Calculated properties

| Crystal | Symmetry | Case | Method | Remark | Calculated smallest direct gap [eV] | lab value |
|---|---|---|---|---|---|---|
| Ge3N4 | I-43d | - | RPBE | - | 2.051 | - |
| BiIn2GaSe6 | R3 | +1.8% shear strain between [11-20] and [0001] | PBE+D3(BJ) | - | 0.910 | - |
| Sr2BiTaO6 | Pmm2 | at 2 GPa | r2SCAN | - | 2.522 | - |
| LaY2AlO6 | Pmn2_1 | - | PBEsol | - | 3.797 | - |
| LiBaAs | P-6m2 | +1.2% biaxial strain in the (0001) plane | PBE | - | 0.572 | - |
| Mg2ZnO3 | P-3m1 | - | LDA | - | 3.087 | - |
| BaCa3O4 | C2/m | -0.75% biaxial strain in the (010) plane | PBEsol | - | 2.977 | - |
| Ba2SrHf3O9 | P4/mmm | - | HSE06 | - | 5.407 | - |
| MoCrO6 | Pm | - | PBE+D3(BJ) | - | 2.373 | - |
| ScGe2SbSe5 | - | sheet, +3% biaxial strain in its plane | HSE06 | - | 0.947 | - |
| SrMg2PAs | P4mm | - | HSE03 | - | 2.206 | - |
| CaAl2Si2-type BaCd2As2 | - | - | LDA | doubtful: the gap is so narrow that the bands may be crossed or inverted | 0.067 | band gap 0.4 eV (CaAl2Si2-type trigonal, ceramic, four-probe electrical resistivity versus temperature) |
| PbTeO3 | P2_1/m | +1% uniaxial strain along [010] | HSE06@PBE | - | 3.452 | - |
| Tl3SbS3 | R3m | - | PBE | - | 1.191 | - |
| Mg2AsF | R-3m | at 10 GPa | PBEsol | - | 1.701 | - |
| Cs4InNbBr12 | R-3m | - | HSE06@PBE | - | 2.048 | - |